filled skutterudite NaFe4Sb12, (001)-plane biaxial strain: +4.5%; DFT-r2SCAN; density of states within about 0.4 eV of the Fermi level: 0.505 states/eV per atom; spin polarisation near the Fermi level: -38.38 %; largest spin moment on one atom: 1.445 μB [experiment: unstrained NaFe4Sb12 (Im-3): ordered moment 0.25 μB (for Fe)]
Sc2PBr (P4/mmm, No. 123); PET-MAD-S 1.6 (machine-learned potential); energy of formation: -1.06 eV per atom
RhIrAl2 (P4/mmm, No. 123); DFT-PBE; lowest optical phonon at the zone centre (negative if imaginary): 117.3 cm⁻¹
ordered In0.5Ga0.25Al0.25Sb (P3m1, No. 156), (0001)-plane biaxial strain: -2.4%; PET-MAD-S 1.6 (machine-learned potential); volume: 30.9 Å³ per atom